Simulation summary

Q: What does DFT-LDA give for MnIr3Al2 (P-3m1)?
A: The electronic density of states near the Fermi level (within about 0.2 eV) is 0.358 states/eV per atom, the spin polarization P close to the Fermi level is 92.77 % and the maximum local spin moment is 3.273 μ_B.

Q: What does HSE06+D3(BJ) give for Br incorporated on the Cl sublattice in ThSe2Cl2 (C2/m) (sublattice concentration 1/12)?
A: The computed largest energy gap near the Fermi level is 1.849 eV and the computed HOMO-LUMO gap is 1.849 eV.

Q: What does DFT (PBEsol) give for Nb (Im-3m)?
A: The volume is 17 A^3/atom.
Experiment gives it a volume of 18.07 Å³/atom (diffraction).

Task: estimate the DFT (PBEsol) result for orthorhombic LuFeO3 (Pnma) (remark: doubtful).
Answer: volume 10 A^3/atom
In the lab, it shows a volume of 10.94 Å³/atom (diffraction).

Q: What does HSE06 hybrid DFT give for the (100) face of Ti2RuNiGe2 (Pmn21) (5.7 Å thin film) (remark: doubtful: it includes the strain energy of another functional's geometry)?
A: The specific surface energy is 2.1 J/m2.

Q: What does MACE-MPA-0 (machine-learned potential) give for the (110) face of LaPt3Al2 (Cmcm) (6.3 Å thin film)?
A: The specific surface energy is 1.3 J/m2.

Q: What does HSE06+D3 give for a nanosheet of SbAsO3 (P21/c) (layer count 3)?
A: The average nearest-neighbor distance ⟨dNN⟩ is 1.821 angstrom, the geometric thickness (center to center of the outermost atoms) is 17.51 angstrom and the average layer spacing d_avg is 6.710 angstrom.

Q: What does SOGGA give for BaCu2P4 (I4/mmm)?
A: The electronic density of states near the Fermi level (within about 0.4 eV) is 0.355 states/eV per atom.

Task: estimate the r2SCAN meta-GGA result for the (11-20) surface of RbCeSe2 (R-3m) (4.3 Å film) (remark: doubtful: the cell isn't fully relaxed).
Answer: specific surface energy 0.5 J/m2

Q: What does HSE06 hybrid DFT give for SrCaY4O8 (Amm2) (remark: doubtful: it includes the strain energy of another functional's geometry)?
A: The energy relative to the composition-weighted average of SrY2O4 and CaY2O4 in their Cmcm forms is 1.426 meV/atom.

Task: estimate the r²SCAN+D3(BJ) result for the (010) surface of Hf2N2Se (Immm) (12.3 Å film).
Answer: computed band gap 2.6 eV

Q: What does DFT (PBEsol) give for W incorporated on the Mg sublattice in bridgmanite (magnesium metasilicate) (Pnma) (sublattice concentration 1/8) (remark: doubtful: the cell isn't fully relaxed)?
A: The substitution energy E_sub is 8.0 eV.